| crystal | space group | case | theory | remark | result | lab value |
|---|---|---|---|---|---|---|
| scandium tantalate | I4$_1$/a, #88 | - | PBE | without LO-TO splitting | maximum zone-center phonon frequency (no LO-TO splitting) 781 cm^-1 | - |
| MoSi2-type TaNi$_2$ | - | - | EAM (force field) | doubtful: it relaxed to a cell whose proportions differ from the given one's by over 8% | average volume per atom 12.7 Å3/atom | volume 13.23 Å³/atom (diffraction) |
| ordered W$_{0.625}$Mo$_{0.375}$ | P2, #3 | P = 12 GPa | rSCAN | - | computed E$_g$ 0.00 eV | - |
| VPtS$_2$Se$_2$ | C2/m, #12 | - | PBE+D3(BJ) | - | a 12.03 angstrom; unit-cell parameter b 3.472 angstrom; length of lattice vector c 6.127 angstrom; crystal density 6.896 g/cm³; mean distance to the closest neighbouring atom 2.418 angstrom; angle between the a and c axes of the conventional cell 118.2 ° | - |
| barium trisulfide | P$\bar{4}$2$_1$m, #113 | - | WC | - | enthalpy of formation -1.31 eV/atom | - |
| chalcopyrite copper gallium diselenide | I$\bar{4}$2d, #122 | +0.5% strain applied along the [110] axis | HSEsol | - | computed direct gap E$_g$,dir 1.250 eV | unstrained CuGaSe2 (chalcopyrite, I-42d): band gap 1.67 eV (direct) |
| SrAgAs | P6$_3$/mmc, #194 | -2.4% strain applied along the [1$\bar{1}$00] axis | LDA | - | mean strain normal to the load axis 0.794 % | - |
| ordered Hf$_{0.75}$Zr$_{0.25}$N | Cmmm, #65 | - | PET-OMat-S (machine-learned potential) | - | Hill shear modulus 134.6 GPa; Hill Young's modulus E$_H$ 342.4 GPa; Voigt-Reuss-Hill Poisson ratio ν$_{VRH}$ 0.272; longitudinal wave velocity of the polycrystalline aggregate 5.973 km/s; aggregate shear-wave velocity V$_S$ 3.344 km/s; Debye temperature Θ$_D$ from the average sound velocity 487.1 K | - |
| chalcopyrite AgAlSe2 | I-42d | -1.5% biaxial strain in the (100) plane | PET-OMAD-S+D3(BJ) (machine-learned potential) | - | average volume per atom 23.1 Å3/atom | unstrained AgAlSe2 (I-42d): volume 23.83 Å³/atom (diffraction) |
| Ga$_2$AlAs$_2$Sb | I$\bar{4}$m2, #119 | - | PET-MAD-S 1.6 (machine-learned potential) | - | enthalpy of formation -0.41 eV/atom | - |
| FeCoNi$_2$ | R$\bar{3}$m, #166 | (0001) biaxial strain, ε = -0.5% | SevenNet-l3i5 (machine-learned potential) | - | E$_{strain}$ 0.541 meV/atom; mean in-plane stress σ$_∥$ (positive = tensile) -1.613 GPa | - |
| HfWO$_5$ | Pm, #6 | (100) biaxial strain, ε = -0.75% | PBE | - | average volume per atom 13.9 Å3/atom | - |
| FePtCo$_6$ | P4/mmm, #123 | shear strain of +5.4% between the [001] and [100] directions | PBEsol | - | density of states within about 0.2 eV of the Fermi energy 1.184 states/eV per atom; spin polarization ratio near the Fermi energy -60.18 %; maximum site-projected spin moment 2.536 μ_B; E$_{strain}$ 15.05 meV/atom; shear stress σ$_s$ 7.946 GPa | - |
| KH2PO3S | Cm | -0.5% biaxial strain in the (010) plane | PET-MAD-S 1.6 (machine-learned potential) | - | average volume per atom 14.2 Å3/atom | unstrained KH2PO3S (Cm): volume 14.40 Å³/atom (293 K, diffraction) |
| Li$_2$MnFeO$_4$ | I$\bar{4}$m2, #119 | +1% strain applied along the [110] axis | PBE | - | mean strain normal to the load axis -0.214 % | - |
| Ir$_2$PtNiSi$_4$ | Pm, #6 | (100) biaxial strain, ε = -0.8% | PBE | doubtful | E$_{strain}$ 2.028 meV/atom | - |
| W2MoO9 | Cmmm | -1% biaxial strain in the (001) plane | PBE | - | a 7.385 angstrom; unit-cell parameter b 12.76 angstrom; length of lattice vector c 3.834 angstrom; crystal density 5.585 g/cm³; mean distance to the closest neighbouring atom 1.905 angstrom; min. W–1NN distance 1.906 angstrom | - |
| wurtzite Si$_{0.5}$Ge$_{0.5}$ | P6$_3$mc, #186 | +1% strain applied along the [1$\bar{1}$00] axis | r2SCAN | without LO-TO splitting | maximum zone-center phonon frequency (no LO-TO splitting) 411 cm^-1 | Si0.5Ge0.5 (diamond-type random alloy, Fd-3m): highest zone-centre phonon 490 cm⁻¹ (film, 300 K, Raman scattering) |
| ordered Al$_{2.5}$In$_{0.5}$N$_2$As | Cm, #8 | +2.4% strain applied along the [001] axis | PET-MAD-S 1.6 (machine-learned potential) | - | average volume per atom 14.7 Å3/atom | - |
| MgSnO$_2$ | P4mm, #99 | - | r²SCAN+D3(BJ) | - | crystal density 4.204 g/cm³; mean distance to the closest neighbouring atom 2.036 angstrom | - |
| HfGeTa$_2$O$_8$ | Pmm2, #25 | - | PBE | doubtful: it includes the strain energy of another functional's geometry | enthalpy of formation -2.56 eV/atom | - |
| AgCuPdSn | R3m, #160 | - | AM05 | - | density of states within about 0.2 eV of the Fermi energy 0.330 states/eV per atom | - |
| Sr$_2$TiPbO$_6$ | I4/m, #87 | - | MACE-MPA-0 (machine-learned potential) | - | enthalpy of formation -2.55 eV/atom | - |
| Nb$_2$CN | Imm2, #44 | (001) biaxial strain, ε = +1% | PBE | - | computed E$_g$ 0.00 eV | - |
| Sr2CaF6 | Immm | +3.6% biaxial strain in the (001) plane | PET-MAD-S 1.6 (machine-learned potential) | - | average volume per atom 15.9 Å3/atom | - |
| ordered Cd$_{0.5}$Mg$_{0.5}$Te | P3m1, #156 | - | MACE-MPA-0+D3(BJ) (machine-learned potential) | - | enthalpy of formation -0.58 eV/atom | - |
| Fe2CoNi | Pmmm | +0.5% uniaxial strain along [010] | LAK | - | density of states within about 0.2 eV of the Fermi energy 0.777 states/eV per atom; mean carrier speed at the Fermi energy 3.546 10⁵ m/s; spin polarization ratio near the Fermi energy -68.29 %; maximum site-projected spin moment 2.891 μ_B | - |
| Ge$_2$As$_2$Te$_5$ | P$\bar{3}$m1, #164 | - | rev-vdW-DF2 | - | average volume per atom 27.6 Å3/atom | - |
| rock-salt MgS | Fm-3m | - | PBE | - | a 5.224 angstrom; crystal density 2.627 g/cm³; mean distance to the closest neighbouring atom 2.612 angstrom; min. Mg–1NN distance 2.612 angstrom; maximum distance from Mg to its first-shell neighbors 2.612 angstrom | a = 5.19 Å (cF8), density 2.68 g/cm³ (cubic, 298 K) |
| Nb$_8$Ni$_2$AlSi | P422, #89 | - | PET-OMat-S (machine-learned potential) | - | c$_{44}$ 86.10 GPa; Voigt-Reuss-Hill Poisson ratio ν$_{VRH}$ 0.308; longitudinal wave velocity of the polycrystalline aggregate 6.028 km/s; aggregate shear-wave velocity V$_S$ 3.174 km/s; Debye temperature Θ$_D$ from the average sound velocity 415.1 K | - |
| HgZn$_5$S$_6$ | Pm, #6 | - | r2SCAN | - | crystal density 4.854 g/cm³; mean distance to the closest neighbouring atom 2.345 angstrom; a 6.714 angstrom; unit-cell parameter b 3.858 angstrom; length of lattice vector c 9.509 angstrom; angle between the a and c axes of the conventional cell 90.19 ° | - |
| magnesium oxide | - | - | PBE | - | Voigt-Reuss-Hill Poisson ratio ν$_{VRH}$ 0.189; longitudinal wave velocity of the polycrystalline aggregate 9.370 km/s; aggregate shear-wave velocity V$_S$ 5.805 km/s; Debye temperature Θ$_D$ from the average sound velocity 896.0 K | Poisson's ratio 0.18 (cubic), longitudinal speed of sound 9.7 km/s (periclase, 298 K, VRH aggregate from single-crystal moduli), transverse speed of sound 5.9974 km/s, Debye temperature 945 K (300 K, from elastic constants) |